{"formula": "N3 Nb1 Ta1 V1", "sg": "P-6m2, No. 187", "case": "P-6m2 ordered phase, 0% dissimilar pairs", "xc": "GGA-PBE", "density of states within about 0.4 eV of the Fermi level [states/eV per atom]": 0.164, "energy relative to the P3m1 order [meV/atom]": 0.325}
{"formula": "Al1 B1 N1 P1", "sg": "R3m, No. 160", "case": "(0001)-plane biaxial strain: -1%", "xc": "GGA-PBEsol", "lowest optical phonon at the zone centre (negative if imaginary) [cm⁻¹]": 194.0, "mean electronic relative permittivity": 7.318}
{"formula": "Ba2PbSnO6", "sg": "Fm-3m", "xc": "LDA", "calculated band gap [eV]": 0.00}
{"formula": "Al1 Ga1 O3", "sg": "Cm, No. 8", "observed": "Al1 Ga1 O3 (alloy, R-3c): band gap = 6.45 eV (film, XPS energy-loss onset)", "xc": "GGA-PBE", "calculated smallest direct gap [eV]": 3.011}
{"formula": "In1 S1", "sg": "I4/mcm, No. 140", "case": "P = 2 GPa", "observed": "In1 S1 (Pnnm) at ambient pressure: density = 5.18 g/cm³", "xc": "r²SCAN", "lattice constant a [Å]": 7.686, "lattice constant c [Å]": 6.541, "density [g/cm³]": 5.050, "mean distance to the nearest neighbour [Å]": 2.681, "mean distance from the In site to its first shell of neighbours [Å]": 3.228}
{"formula": "TiMoSe4", "sg": "P-6m2", "case": "-1% uniaxial strain along [0001]", "xc": "GFN1-xTB (tight binding)", "remark": "doubtful: it relaxed to a cell whose proportions differ from the given one's by over 8%", "volume [Å³ per atom]": 19.7}
{"formula": "Co8 Ta1 Ti2 W1", "sg": "R3m, No. 160", "xc": "GGA-PBE", "density of states within about 0.4 eV of the Fermi level [states/eV per atom]": 1.526, "spin polarisation near the Fermi level [%]": -9.91, "largest spin moment on one atom [μB]": 0.442}
{"formula": "Ag5 Eu1 K1 Pd5", "sg": "Cmm2, No. 35", "xc": "PET-OMat-S (machine-learned potential)", "lowest optical phonon at the zone centre (negative if imaginary) [cm⁻¹]": 33.58}
{"formula": "rock-salt MgS", "sg": "Fm-3m", "xc": "B3LYP", "calculated band gap [eV]": 4.24}
{"formula": "Ca1 H4 Mg1 O4", "case": "isolated sheet", "xc": "HSE03", "calculated band gap [eV]": 4.63}
{"formula": "Ge2 Si1", "sg": "I-4m2, No. 119", "case": "(110)-plane biaxial strain: +2%", "xc": "LDA", "volume [Å³ per atom]": 22.1}
{"formula": "Co1 Mg1 O2", "sg": "P3m1, No. 156", "xc": "rigid-ion Morse (force field)", "lowest optical phonon at the zone centre (negative if imaginary) [cm⁻¹]": 59.99}
{"formula": "2H-WSe2", "sg": "P63/mmc", "case": "-1% biaxial strain in the (0001) plane", "observed": "WSe2 (1H monolayer, P63/mmc): hole mass = 0.42 m_e (monolayer, doped, scanning SET compressibility)", "xc": "GLLB-SC", "remark": "doubtful", "hole mass (harmonic mean over directions) [m_e]": 0.885}
{"formula": "LaLuSc2O6", "sg": "P-3m1", "xc": "LDA", "electron effective mass [electron masses]": 0.94}
{"formula": "S2 W1", "case": "isolated sheet", "xc": "rev-vdW-DF2", "remark": "doubtful", "work function [eV]": 5.81}
{"formula": "Al1 Ga2 N1 P2", "sg": "Imm2, No. 44", "xc": "GGA-PBE", "formation energy [eV per atom]": -0.42}
{"formula": "Mo5 N6 Nb1", "sg": "C2/m, No. 12", "case": "-1.5% strain applied along the [001] axis", "xc": "r²SCAN", "density of states within about 0.4 eV of the Fermi level [states/eV per atom]": 0.423, "energy relative to the unstrained cell [meV/atom]": 4.805, "uniaxial stress, positive in tension [GPa]": -10.08}
{"formula": "C3 Ge1 Si4", "sg": "P3m1, No. 156", "xc": "rev-vdW-DF2", "lattice constant a [Å]": 3.046, "lattice constant c [Å]": 13.33, "density [g/cm³]": 3.427, "mean distance to the nearest neighbour [Å]": 1.957}
{"formula": "Ba2 Nb1 O6 Y1", "sg": "Fm-3m, No. 225", "case": "(111)-plane biaxial strain: -1%", "xc": "LDA", "remark": "doubtful: the result may have an error that comes from the set-up or the analysis", "hole mass (harmonic mean over directions) [m_e]": 1.398}
{"formula": "InGaTe2", "sg": "R-3m", "xc": "GGA-PBEsol", "volume [Å³ per atom]": 26.8}
{"formula": "Bi1 Ca1 I1", "sg": "Fmmm, No. 69", "xc": "r²SCAN", "density of states within about 0.2 eV of the Fermi level [states/eV per atom]": 0.244}
{"formula": "CsLiTa2O6", "sg": "Pmm2", "xc": "GW (G₀W₀@PBE)", "calculated band gap [eV]": 4.81}
{"formula": "face-centered cubic Al", "observed": "transverse speed of sound = 3.1 km/s (273 K), Debye temperature = 420 K (fcc, approximate)", "xc": "LDA", "transverse speed of sound in a polycrystal [km/s]": 3.535, "elastic Debye temperature [K]": 469.4}
{"formula": "ordered Cd₀.₅Hg₀.₅BeSe₂", "sg": "P3m1, No. 156", "xc": "PET-OMat-S (machine-learned potential)", "formation energy [eV per atom]": -0.48}